Simulation summary

Crystal	Symmetry	Case	Functional	Calculated energy band gap [eV]	lab value
4H-Ge	P63/mmc	+2% biaxial strain in the (0001) plane, other dimensions held	DFT (r2SCAN)	0.0	-
rutile magnesium difluoride	P4_2/mnm, #136	-	DFT (LDA)	6.4	optical gap = 11.8 eV (single crystal, approximate one-photon absorption edge)
rock-salt silver monoiodide	-	-	GW (G0W0@PBE)	1.6	AgI (phase not stated): band gap = 2.82 eV
WMo2Se6	P3m1, #156	-	PBE0@PBE	2.0	-
PtNiRu2	C2/m	-	DFT-PBE	0.0	-
CdZnGa4O8	F-43m	-	PBE0@PBE	4.4	-
L21 Ni2CuSn	-	-1.2% uniaxial strain along [111]	WC	0.0	-
ordered Cd0.5Zn0.5S0.5Se0.5	P3m1, #156	+0.5% biaxial strain in the (0001) plane	HSE06@PBE	2.0	Cd0.5Zn0.5S0.5Se0.5 (wurtzite, P63mc): band gap = 2.45 eV (film, 300 K, optical transmission)
tetragonal zirconium oxide sulfide	P4/nmm, #129	+1.5% biaxial strain in the (001) plane	DFT (r2SCAN)	1.3	-
Ga2Al3Sb2As3	Cm	-	HSE06@PBE	1.5	-
ordered Sn0.75Ge0.25SSe	P-3m1, #164	-	GW (G0W0@PBE)	0.9	-
rock-salt calcium monosulfide	Fm-3m, #225	-0.75% biaxial strain in the (001) plane	PBE0	4.1	unstrained CaS (Fm-3m): band gap = 4.43 eV (roughly, an indirect gap between Γ and X, at an unstated temperature)
SnI2	-	sheet	DFT-PBE	2.0	-
ordered Cd0.5Zn0.5S	P3m1, #156	-	PBE0	3.2	-
GaBNAs	P-6m2	-	HSE06@PBE	1.0	-
MnAu2	I4/mmm, #139	at 5 GPa	AM05	0.0	-